First-principles data

With LDA, we obtain for a sheet of InSbTe3 (R3m) (2 layers) (remark: doubtful) an IP of 5.14 eV.

Calculations on wurtzite aluminum arsenide (10-10) (P6_3mc, #186) (10.4-Å-thick slab) with PBEsol yield a nearest-neighbor distance averaged over all atoms of 2.423 Å, a film thickness (nucleus to nucleus) of 8.620 Å and a min. internuclear distance of 2.361 Å.

Calculations on KMnFeAs2 (Cmme, #67) with PBEsol yield an electronic density of states near the Fermi level (within about 0.4 eV) of 0.638 states/eV per atom, a spin polarization P close to the Fermi level of -35.36 % and a maximum atom-resolved spin moment of 1.650 μ_B.

Calculations on a neutral missing Sb atom (next to 4 Al) in Ga2Al3As3Sb2 (Cm, #8) (30-atom host supercell, chemical potentials taken from the elemental phases) with r²SCAN (remark: doubtful: it includes the strain energy of another functional's geometry) yield a defect formation energy of 3.25 eV.

Experimentally, AlN (P63mc) has an ionisation energy of 9.5 eV (air-exposed epitaxial film, unchanged after sputter and anneal, synchrotron ARUPS). With PBEsol, we obtain for the (110) surface of AlN (F-43m) (4.7 Å film) an IP of 5.23 eV.

With r2SCAN+rVV10, we obtain for a sheet of CdI2 (R-3m) (1 layer) an IP of 6.61 eV.

Calculations on Fe at the Ir position in pyrite iridium disulfide (1/8 substitution) with r²SCAN (remark: doubtful) yield an electronic density of states near the Fermi level (within about 0.4 eV) of 0.630 states/eV per atom.

Calculations on Bi2Sb4Te9 (P1, #1) with LDA yield a theoretical ε(lowest unoccupied) − ε(highest occupied) of 0.158 eV.

With PBEsol, we obtain for a nanosheet of Cr2IBr5 a net spin moment of 0.75 μB/atom.

With MACE-MPA-0 (machine-learned potential), we obtain for MgCd2ZnS4 (11-20) (P3m1, #156) (4.0-Å-thick slab) a γ_surf of 0.28 J/m^2.

Calculations on the (100) surface of FeTeSe (Pmn21) (9.3 Å film) with PBEsol (remark: doubtful) yield a γ_surf of 1.22 J/m^2.

Calculations on a (010)-cut slab of FeNiB2 (about 7 Å thick, orientation given in the ordered crystal's axes, with palladium in place of the outermost iron) with PBEsol yield a workfunction of 4.94 eV.

Calculations on Ag at the Rh position in RhCo3Si4 (R3, #146) (+1.6% (0001) biaxial strain ({111} of the parent cubic lattice), 1 out of 4 replaced) with PBEsol yield a theoretical ε(lowest unoccupied) − ε(highest occupied) of 0.000 eV.

Calculations on a neutral missing Zn atom in spinel zinc gallate (Fd-3m, #227) (supercell size: 28 atoms) with HSEsol yield a theoretical widest gap in the density of states around E_F of 2.475 eV, a theoretical ε(lowest unoccupied) − ε(highest occupied) of 1.041 eV, a net μ_spin per cell of 2 μ_B and a maximum atom-resolved spin moment of 0.457 μ_B.

With PBE, we obtain for Ti2NiSn (100) (Ama2, #40) (4.6-Å-thick slab) a nearest-neighbor distance averaged over all atoms of 2.505 Å, a film thickness (nucleus to nucleus) of 3.032 Å and a min. internuclear distance of 2.344 Å.

With PBE, we obtain for PtSnSe (001) (P2_13, #198) (6.4-Å-thick slab) an IP of 5.27 eV.

With PBEsol, we obtain for Zn at the Al position (4-fold site) in LaAuAl3 (I4mm, #107) (1/15 substitution) an electronic density of states near the Fermi level (within about 0.4 eV) of 0.334 states/eV per atom.

Calculations on L10 NiCu with PBE yield a mean atomic volume of 11.4 A^3/atom.

As measured, bulk LaNi2P2 (I4/mmm) has a band gap of 0 eV (a metal, no gap). With PBEsol, we obtain for LaNi2P2 (100) (I4/mmm, #139) (4.0-Å-thick slab) a theoretical energy band gap of 0.00 eV.

Calculations on a nanosheet of WSeTe (P-3m1, #164) (3 monolayers) with PBE (remark: doubtful) yield an electron affinity (EA) of 3.42 eV.

With r2SCAN+D4, we obtain for a sheet of AlCl3 (C2/m) (2 layers) an electron affinity (EA) of 2.12 eV.

Calculations on a substitutional Li impurity in a sheet of C (carbon) (doped with 1.39% lithium) with r²SCAN (remark: doubtful) yield an IP of 3.88 eV.

Calculations on a nanosheet of TiPI (P3m1, #156) (number of layers: 1) with HSE06 (remark: doubtful) yield an electron affinity (EA) of 3.58 eV.

With r²SCAN, we obtain for MgPbSeTe (11-20) (R3m, #160) (4.3-Å-thick slab) a γ_surf of 0.20 J/m^2.